Computed values

| crystal | symmetry | case | method | result | lab value |
|---|---|---|---|---|---|
| C6H8Cl4Hg2N2 | P-1 | - | optB88-vdW | mh* (harmonic average over directions) 1.366 m₀ | - |
| orthorhombic Bi16EuCa3 | Imm2 | - | PBE+U | cell volume per atom 32 Å³/atom | - |
| L12 Pd3Fe | Pm-3m | at 5 GPa | r2SCAN+SOC | D(E) averaged from about 0.2 eV below to about 0.2 eV above EF 0.588 states/eV per atom; largest local spin magnetic moment μ_spin 3.480 μ_B; maximum magnitude of the site-projected orbital moment 0.059 μ_B | Pd3Fe (Cu3Au type, Pm-3m) at ambient pressure: ordered moment 2.73 μB (for Fe, 300 K, neutron diffraction and magnetization) |
| RbAuCl4 | C2/c | - | DFT-r2SCAN | ΔHf -1.1 eV atom⁻¹ | formation enthalpy -614 kJ/mol, or -1.06 eV/atom (isoperibol solution calorimetry) |